Simulation summary

Within rSCAN, diamond cubic Si in Fd-3m is found to have a volume of 20 Å³/atom. When it is measured, the volume is 20.02 Å³/atom (300 K, diffraction).

Within MACE-MPA-0 (machine-learned potential), anti-Ruddlesden–Popper Ca$_{4}$As$_{2}$O in I4/mmm, No. 139 (+2% uniaxial strain along [001], other dimensions held) is found to have a min. optical phonon freq. at Γ (imag. as negative) of 43.74 cm^-1.

Within PBEsol, Sc$_{3}$In$_{2}$AlN$_{6}$ in P3m1, No. 156 is found to have a lattice parameter a of 3.163 Å, a lattice parameter c of 15.47 Å, a density of 5.889 g cm⁻³, a mean NN distance of 2.218 Å, a minimum first-shell distance around N of 2.126 Å and a d$_{max}$ from N to its first coordination shell of 2.320 Å.

Within PBE, Ba$_{2}$BiTaO$_{6}$ in P4/mmm, No. 123 is found to have a lattice parameter a of 4.326 Å, a lattice parameter c of 8.714 Å, a density of 7.746 g cm⁻³ and a mean NN distance of 2.271 Å.

LaYSc2O6 in Cm (+2% biaxial strain in the (001) plane) was studied in LDA, where its strain energy equals 3.019 meV per atom and its average in-plane normal stress (+ tensile, − compressive) equals 1.990 GPa.

Within WC, W$_{3}$Re in Immm, No. 71 is found to have a theoretical energy band gap of 0.0 eV. In experiments on W3Re (A15, Pm-3n), the band gap is 0 eV (a metal, no gap).

Within r2SCAN, La2YAl3O9 in P-3m1 (-0.8% uniaxial strain along [11-20]) (remark: doubtful) is found to have a hole conductivity effective mass (directional harmonic mean) of 0.877 m_e.

CrF$_{2}$ in P2$_{1}$/c, No. 14 (+2.25% uniaxial strain along [100]) was studied in PBE, where its electron band mass equals 2.58 m_e.